{"compound": "Sn₆AlIn₁₁Zn₅MnSb₂₄", "space_group": "P1", "method": "r2SCAN+rVV10", "bulk elastic modulus [GPa]": 48}
{"compound": "AlGaZrGe", "space_group": "I4̄m2", "method": "r2SCAN meta-GGA", "bulk elastic modulus [GPa]": 110}
{"compound": "FeSmC₂", "space_group": "Amm2", "method": "r2SCAN meta-GGA", "bulk elastic modulus [GPa]": 148}
{"compound": "Ag₅W₃V₁₀Ti₂", "space_group": "P4/mmm", "method": "DFT (PBEsol)", "bulk elastic modulus [GPa]": 166}
{"compound": "Ag₁₅Al₇Cm[BO₃(OH)](BO₄)₇", "space_group": "P1", "method": "r2SCAN meta-GGA", "bulk elastic modulus [GPa]": 135}
{"compound": "InSc₃O₆", "space_group": "Ia3̄", "method": "r2SCAN meta-GGA", "bulk elastic modulus [GPa]": 180}
{"compound": "Sn₅Ir₅Os₃Ta₈Li₃Ge₃", "space_group": "Pmm2", "method": "r2SCAN meta-GGA", "bulk elastic modulus [GPa]": 199}
{"compound": "VO₂F·H₂O", "space_group": "P1", "method": "r2SCAN+D4", "bulk elastic modulus [GPa]": 33}
{"compound": "Co₃FeSc₂", "space_group": "R3̄m", "method": "r2SCAN meta-GGA", "bulk elastic modulus [GPa]": 138}
{"compound": "Ga₂PtNa", "space_group": "R3̄m", "method": "r2SCAN+rVV10", "bulk elastic modulus [GPa]": 42}
{"compound": "In₃LaTe₆", "space_group": "P4/ncc", "method": "r2SCAN+rVV10", "bulk elastic modulus [GPa]": 25}
{"compound": "Ta₄SbSe", "space_group": "Pmma", "method": "r2SCAN meta-GGA", "bulk elastic modulus [GPa]": 55}
{"compound": "perovskite TiGdO₃", "method": "r2SCAN meta-GGA", "bulk elastic modulus [GPa]": 193}
{"compound": "scrutinyite-type SnO₂", "method": "r2SCAN meta-GGA", "bulk elastic modulus [GPa]": 200, "observed": "bulk modulus 199 GPa (powder, X-ray diffraction in a diamond anvil cell)"}
{"compound": "Cd₅Mg₇O₁₂", "space_group": "P3̄m1", "method": "r2SCAN meta-GGA", "bulk elastic modulus [GPa]": 156}
{"compound": "Fe₂Sc₄CsTe₂", "space_group": "P4/mmm", "method": "r2SCAN meta-GGA", "bulk elastic modulus [GPa]": 32}
{"compound": "PaSiSe", "space_group": "Pnma", "method": "r2SCAN meta-GGA", "bulk elastic modulus [GPa]": 94}
{"compound": "InCu₁₆B₁₅S₃₂", "space_group": "P4̄", "method": "r2SCAN meta-GGA", "bulk elastic modulus [GPa]": 118}
{"compound": "tetragonal YLiF₄", "method": "r2SCAN meta-GGA", "bulk elastic modulus [GPa]": 87, "observed": "bulk modulus 81 GPa (Voigt average of ultrasonic elastic constants)"}
{"compound": "TaCrO₄", "space_group": "P4̄2₁m", "method": "r2SCAN meta-GGA", "bulk elastic modulus [GPa]": 235, "observed": "TaCrO4 (alloy, P42/mnm): bulk modulus 181 GPa"}
{"compound": "SnAgEr", "space_group": "P6₃mc", "method": "r2SCAN meta-GGA", "bulk elastic modulus [GPa]": 81}
{"compound": "Ca5LaGe3", "space_group": "Imm2", "method": "r2SCAN meta-GGA", "bulk elastic modulus [GPa]": 40}
{"compound": "CrCuO₄", "space_group": "P2₁/m", "method": "r2SCAN+rVV10", "bulk elastic modulus [GPa]": 65}
{"compound": "Cd(NH3)2Cl2", "space_group": "C2/m", "method": "r2SCAN+rVV10", "bulk elastic modulus [GPa]": 25}